When Zn<sub>7</sub>Fe<sub>22</sub>O<sub>40</sub> (Cm) is calculated with r2SCAN+U, the total magnetic moment per atom is 0.00 μB/atom.
We ran r2SCAN+U+rVV10 on LiCu5V2O8 (P-42m) and found that its heat of formation is -1.52 eV/atom.
When SnIr<sub>2</sub>O<sub>6</sub> (Pmma) is calculated with r2SCAN+rVV10, the mean atomic volume is 11.0 Å³/atom.
When Fe<sub>3</sub>Ge<sub>2</sub> (P-6m2) is calculated with r²SCAN, the heat of formation is 0.03 eV/atom.
We ran HSEsol on spinel Y<sub>2</sub>MgS<sub>4</sub> and found that its total magnetic moment per atom is 0.00 μB/atom.
We ran r2SCAN+rVV10 on Ca<sub>5</sub>CAs<sub>2</sub> (P2<sub>1</sub>/c) and found that its mean atomic volume is 24.8 Å³/atom.
When HfFeCu<sub>2</sub> (R3m) is calculated with r²SCAN, the heat of formation is -0.16 eV/atom.
We ran r²SCAN on Ba<sub>2</sub>SnMo<sub>2</sub>N<sub>4</sub> (Pmc2<sub>1</sub>) and found that its heat of formation is -0.69 eV/atom.
When Fe<sub>6</sub>SnSb (P-6m2) is calculated with r²SCAN, the heat of formation is 0.07 eV/atom.
We ran r²SCAN on Ta<sub>2</sub>V<sub>6</sub>Fe<sub>4</sub>Ru<sub>12</sub>ZnGe<sub>7</sub> (F-43m) and found that its maximum local moment m<sub>max</sub> is 2.15 Bohr magnetons, its J<sub>s</sub> is 0.00 T, its Fermi-level spin polarization magnitude is 0.00 % and its energy advantage of parallel spin alignment over the best alternative arrangement is -65 meV per magnetic atom.
When ScZr<sub>2</sub>N<sub>3</sub>I<sub>2</sub> (R3m) is calculated with HSE, the calculated electronic band gap is 1.55 eV.
When Na<sub>2</sub>SeI<sub>6</sub> (Fddd) is calculated with HSE, the calculated electronic band gap is 2.02 eV.
When the CrTa<sub>11</sub>N<sub>12</sub>(11-20) surface (P-62m) is calculated with r²SCAN, the surface energy γ is 2.68 J/m2.
When Cu<sub>2</sub>RuO<sub>5</sub> (Cmmm) is calculated with r²SCAN, the calculated electronic band gap is 0.00 eV.
Experimentally, CrB2 (P6/mmm) has a shear modulus of 175 GPa (single crystal, 300 K, rectangular parallelepiped resonance) and a Young's modulus of 540 GPa. When AlB2-type CrB<sub>2</sub> is calculated with r²SCAN, the shear elastic modulus is 198 GPa and the Young's modulus of elasticity is 460 GPa.
We ran r2SCAN+rVV10 on NiMnS<sub>2</sub> (P-3m1) and found that its maximum local moment m<sub>max</sub> is 4.13 Bohr magnetons, its J<sub>s</sub> is 0.58 T and its energy advantage of parallel spin alignment over the best alternative arrangement is 109 meV per magnetic atom.